r2SCAN gives Ta2MoO6 (space group C2/m) an enthalpy of formation of -2.58 eV atom⁻¹.
r2SCAN gives cubic BaMoO3 an enthalpy of formation of -2.64 eV atom⁻¹. Experimentally, it has a formation enthalpy of -1227 kJ/mol, or -2.543 eV per atom (give or take 0.031, at 298 K, by bomb calorimetry and emf).